{"compound": "SrPdAl2", "space_group": "Cmcm, orthorhombic", "method": "r2SCAN meta-GGA", "volume [Å³ per atom]": 22.5}
{"compound": "La2MgIr3Si4", "space_group": "P-4m2, tetragonal", "method": "r2SCAN meta-GGA", "volume [Å³ per atom]": 18.4}
{"compound": "Sr5W2N7", "space_group": "P-1, triclinic", "method": "r2SCAN meta-GGA", "volume [Å³ per atom]": 18.1}
{"compound": "La5YMg2", "space_group": "I4/mmm, tetragonal", "method": "r2SCAN meta-GGA", "volume [Å³ per atom]": 33.9}
{"compound": "K4NiP2S8", "space_group": "P-1", "method": "r2SCAN+rVV10", "volume [Å³ per atom]": 25.0}
{"compound": "Ba6NiRh", "space_group": "R-3, rhombohedral", "method": "r2SCAN meta-GGA", "volume [Å³ per atom]": 47.5}
{"compound": "Sc2Co3", "space_group": "Immm, orthorhombic", "method": "r2SCAN meta-GGA", "volume [Å³ per atom]": 15.3}
{"compound": "PdAg5", "space_group": "Immm", "method": "r2SCAN meta-GGA", "volume [Å³ per atom]": 17.2}
{"compound": "NaBa2CuO4", "space_group": "P4/mmm, tetragonal", "method": "r2SCAN meta-GGA", "volume [Å³ per atom]": 15.9}
{"compound": "NaPu2Br6", "space_group": "R3, rhombohedral", "method": "r2SCAN+rVV10", "volume [Å³ per atom]": 34.4}
{"compound": "FeAl2Se4", "space_group": "I-4, tetragonal", "method": "r2SCAN meta-GGA", "volume [Å³ per atom]": 24.5}
{"compound": "CaPaCl6", "space_group": "C2/m, monoclinic", "method": "r2SCAN+rVV10", "volume [Å³ per atom]": 29.7}
{"compound": "UPuFeIr", "space_group": "F-43m", "method": "r2SCAN meta-GGA", "volume [Å³ per atom]": 17.3}
{"compound": "Gd3Te2Se2", "space_group": "C2/m, monoclinic", "method": "r2SCAN+rVV10", "volume [Å³ per atom]": 30.9}
{"compound": "Sn2IF3", "space_group": "C222_1, orthorhombic", "method": "r2SCAN meta-GGA", "volume [Å³ per atom]": 23.4, "expt.": "Sn2IF3 (Cmcm): volume = 22.97 Å³/atom (diffraction)"}
{"compound": "RaSr3Mn4O12", "space_group": "P-6m2, hexagonal", "method": "r2SCAN+U", "volume [Å³ per atom]": 12.2}
{"compound": "double perovskite He2CaZrF6", "method": "r2SCAN meta-GGA", "volume [Å³ per atom]": 15.6}
{"compound": "La4RhInGe4", "space_group": "C2/m, monoclinic", "method": "r2SCAN meta-GGA", "volume [Å³ per atom]": 24.9}
{"compound": "LiSrRuF6", "space_group": "P312", "method": "r2SCAN meta-GGA", "volume [Å³ per atom]": 14.0}
{"compound": "Y3Au4Ge4", "space_group": "Immm, orthorhombic", "method": "r2SCAN meta-GGA", "volume [Å³ per atom]": 20.1}
{"compound": "La2NiNpS5", "space_group": "Cmc2_1, orthorhombic", "method": "r2SCAN meta-GGA", "volume [Å³ per atom]": 22.4}
{"compound": "CoSbTe", "space_group": "P2_13, cubic", "method": "r2SCAN meta-GGA", "volume [Å³ per atom]": 20.3}
{"compound": "EuNiB3O7", "space_group": "Cmme, orthorhombic", "method": "r2SCAN+U", "volume [Å³ per atom]": 8.9}
{"compound": "Cs4GeO4", "space_group": "P-1, triclinic", "method": "r2SCAN meta-GGA", "volume [Å³ per atom]": 24.8}
{"compound": "K4FeSe4", "space_group": "P4_2/nmc, tetragonal", "method": "r2SCAN+rVV10", "volume [Å³ per atom]": 31.4}
{"compound": "Y4Ni3Ge", "space_group": "Pmm2", "method": "r2SCAN meta-GGA", "volume [Å³ per atom]": 20.9}
{"compound": "KDySe2", "space_group": "R-3m, rhombohedral", "method": "r2SCAN+rVV10", "volume [Å³ per atom]": 28.4}
{"compound": "Li3Tl3ZnBr8", "space_group": "R-3m", "method": "r2SCAN+rVV10", "volume [Å³ per atom]": 27.8}
{"compound": "ZrIrCuAl", "space_group": "F-43m, cubic", "method": "r2SCAN meta-GGA", "volume [Å³ per atom]": 15.5}
{"compound": "URu4B4", "space_group": "I4_1/acd, tetragonal", "method": "r2SCAN meta-GGA", "volume [Å³ per atom]": 11.6, "expt.": "volume = 11.58 Å³/atom (diffraction)"}
{"compound": "SrRh2GaSi", "space_group": "P4/nmm, tetragonal", "method": "r2SCAN meta-GGA", "volume [Å³ per atom]": 18.0}
{"compound": "ScPd14Ga", "space_group": "P4/mmm", "method": "r2SCAN meta-GGA", "volume [Å³ per atom]": 15.0}